DFT results

| Formula | Space group | Functional | Bulk modulus [GPa] | measured |
|---|---|---|---|---|
| C40 VSi2 | P6422 | r2SCAN | 188 | bulk modulus 167.2 GPa (single crystal, Hill average of measured single-crystal elastic constants) |
| Ho6HfTa5N12 | P-62m | r2SCAN | 262 | - |